Simulation summary

Formula  Symmetry  Case  Method  Remark  Result  observed
tetragonal V2O2S  I4_1md, No. 109  -  PBEsol  -  formation energy -1.58 eV per atom  -
PdSe2  Pa-3  -  HSE06  -  calculated energy band gap 0.00 eV  PdSe2 (Pbca): band gap = 0.4 eV (thermal gap)
orthorhombic SrHf7  Pmm2, No. 25  -  PBE  without LO-TO splitting  highest optical phonon frequency at Γ 176 cm^-1  -
KMnHfF7  Cmcm  -  PBE+U  -  formation energy -3.66 eV per atom  -
alpha-LiH2N  I-4  -  PBE0@PBE  -  calculated E_g (direct) 5.792 eV  -
rhombohedral Ru6GeAs  R-3m, No. 166  -  LAK  -  average DOS within approximately ±0.2 eV of the Fermi level 1.128 states/eV per atom  -
B2 MgPd  -  -  AM05  without LO-TO splitting  highest optical phonon frequency at Γ 250 cm^-1  -
1T-TiSe2  P-3m1  -  PBE+D3(BJ)  -  bulk resistivity × MFP, basal plane 25.14 10⁻¹⁶ Ω m²; c-axis resistivity–mean free path product 50.23 10⁻¹⁶ Ω m²  -
IrCu  R-3m  -  BLYP  doubtful: it includes the strain energy of another functional's geometry  relative energy E_rel (reference: P-1 structure) -296.9 meV/atom  -
trigonal CaH12O6Br2  P321, No. 150  +1% [0001] uniaxial strain  vdW-DF-cx  -  hole effective mass (harmonic mean over directions) 1.317 m0  -
cubic PdFe  Pm-3m, No. 221  -  PBE  not the ground state; without LO-TO splitting  highest optical phonon frequency at Γ 170 cm^-1  -
hexagonal AlBNSb  P-6m2, No. 187  -  PBE+D3(BJ)  -  formation energy 0.33 eV per atom  -
trigonal Mo2S3Te  P3m1, No. 156  -  LDA  doubtful: it includes the strain energy of another functional's geometry  formation energy -0.85 eV per atom  -
cubic Sc6Ni7Zn8Al8  Fm-3m, No. 225  -  PBE  -  net magnetization 0.00 μ_B/atom  -
hexagonal Hf3Al3C5  P6_3/mmc, No. 194  -  optB88-vdW  -  average DOS within approximately ±0.4 eV of the Fermi level 0.083 states/eV per atom  -
wurtzite SiGe  P6_3mc, No. 186  (0001) in-plane biaxial strain of -0.8%  PBEsol  without LO-TO splitting  highest optical phonon frequency at Γ 411 cm^-1  Si0.5Ge0.5 (diamond-type random alloy, Fd-3m): highest zone-centre phonon = 490 cm⁻¹ (film, 300 K, Raman scattering)
B2 nickel monoaluminide  -  -  LDA  without LO-TO splitting  highest optical phonon frequency at Γ 308 cm^-1  -
Mn5Si3-type Zr5Si3  -  -  PBE  -  mean atomic volume 19.3 Å³ per atom  volume = 18.71 Å³/atom (diffraction)
tetragonal Zn3STe2  I4/mmm, No. 139  -  PBEsol  -  formation energy -0.24 eV per atom  -
LiBiSe2  R-3m  -  HSE06@PBE  -  calculated E_g (direct) 1.475 eV  -
hexagonal CoAg  P-6m2, No. 187  -3.6% [11-20] uniaxial strain  PBE  -  net magnetization 0.85 μ_B/atom  -
orthorhombic NbSnReWS8  Pmm2, No. 25  -  r2SCAN+rVV10  -  calculated energy band gap 0.00 eV  -
cubic tungsten disulfide (WS2)  Fd-3m, No. 227  -  r2SCAN  -  average DOS within approximately ±0.4 eV of the Fermi level 0.498 states/eV per atom; polycrystalline shear modulus in the Voigt-Reuss-Hill approximation 54.68 GPa; polycrystalline Young's modulus (Hill) 134.9 GPa; C11 150.9 GPa; C12 50.95 GPa; C44 58.05 GPa  WS2 (P63/mmc): Young's modulus = 302.4 GPa (monolayer)
CuPt-ordered InGaP2  -  +1.5% [0001] uniaxial strain  revPBE+D3(BJ)  -  CBM effective mass 0.09 m0  InGaP2 (partially ordered, R3m): electron mass = 0.08 m_e (film, from linear shift of interface free-electron to acceptor line in GaAs/InGaP2 heterostructure, magneto-photoluminescence)